DFT results

formula	space group	case	theory	remark	result	observed
ScZrP2	I41/amd, #141	-	HSE06	doubtful: it includes the strain energy of another functional's geometry	formation energy -1.64 eV/atom	-
L10 FePt	P4/mmm, #123	-	r2SCAN	-	lowest optical phonon at the zone centre (negative if imaginary) 162.5 cm⁻¹	-
LiZrNO	Pmmn, #59	-	PBEsol	without LO-TO splitting	highest zone-center phonon 593 cm-1	-
Hf3S4Se2	P31m, #157	-	r²SCAN+rVV10	doubtful: it includes the strain energy of another functional's geometry	formation energy -1.77 eV/atom	-
AgRhSe2	R3m	-	PBEsol	-	lowest optical phonon at the zone centre (negative if imaginary) 43.29 cm⁻¹	-
Cs2CdS2	Ibam, #72	-	r²SCAN+D3(BJ)-ATM	doubtful	hole mass (harmonic mean over directions) 2.034 m_e	-
Ba2CN2BrCl	Cm, #8	-	r2SCAN	-	volume 25.9 Å³/atom	-
Hf2TaAu	P4/mmm, #123	-	optB88-vdW	doubtful: it includes the strain energy of another functional's geometry	formation energy -0.27 eV/atom	-
tetragonal SrSnO3	I4/mcm, #140	-	PBEsol+U+D3(BJ)-ATM	-	mean electronic relative permittivity 4.395; long-wavelength refractive index (mean over directions) 2.096; birefringence (extraordinary less ordinary index) 0.021	-
Zr3Au2Cd	P4/mmm, #123	-	PET-OMat-S (machine-learned potential)	-	elastic constant C44 58.25 GPa; Poisson's ratio (Hill average) 0.380	-
HfSiO4	I41/amd, #141	under an applied pressure of 20 GPa	r2SCAN	-	lattice constant a 6.389 Å; lattice constant c 5.855 Å; density 7.519 g/cm³; mean distance to the nearest neighbour 1.669 Å; shortest distance from O to its first shell of neighbours 1.595 Å; longest distance from O to its first shell of neighbours 1.595 Å	HfSiO4 (hafnon (zircon type), I41/amd) at ambient pressure: a = 6.572, c = 5.963 Å (synthetic); HfSiO4 (hafnon, zircon type, I41/amd) at ambient pressure: density 7 g/cm³
MoWRh6	P-6m2	-	TM	-	volume 14.0 Å³/atom	-
ordered CoSn0.25Si1.75	P-43m, #215	-	LDA	-	longitudinal speed of sound in a polycrystal 6.872 km/s; transverse speed of sound in a polycrystal 3.341 km/s; elastic Debye temperature 474.2 K	-
Rb2LiBi	Cmcm, #63	-1% equibiaxial strain in (001)	PET-OMat-S (machine-learned potential)	-	volume 42.2 Å³/atom	-
YScC	P2/m, #10	-	HSE06	-	volume 20.3 Å³/atom	-
Sr2Sc3InO8	Cm	+1.5% biaxial strain in the (100) plane	HSE06	-	volume 13.0 Å³/atom	-
Ca2YS3	P-3m1, #164	-	SCAN+rVV10	-	formation energy -2.45 eV/atom	-
Zr6NiIn2	P-62m, #189	-	PBEsol	-	bulk modulus 109 GPa	-
ordered Mg2.5Cd0.5Pt2Au	I4/mmm, #139	under an applied pressure of 15 GPa	HSE06	-	volume 14.9 Å³/atom	-
Rb2ZnCl2Br2	I4/mmm, #139	-	HISS	doubtful	hole mass (harmonic mean over directions) 2.424 m_e	-
Fe2P-type Pd2Ge	-	-	SevenNet-l3i5 (machine-learned potential)	-	volume 15.5 Å³/atom	-
Nb2CSb MAX phase	P63/mmc, #194	-	LAK	-	formation energy -0.43 eV/atom	-
ordered Mg0.25Zn0.75O	I4/mmm, #139	-	HSE06	-	theoretical smallest direct gap 4.278 eV; median energy of the optical transitions 10.28 eV	Mg0.25Zn0.75O (alloy, wurtzite, P63mc): band gap 3.8 eV (film, 300 K, optical absorption)
Fr2LuAgBr6	Fm-3m, #225	+1.5% strain applied along the [110] axis	r2SCAN	-	energy relative to the unstrained cell 0.628 meV/atom; uniaxial stress, positive in tension 0.375 GPa	-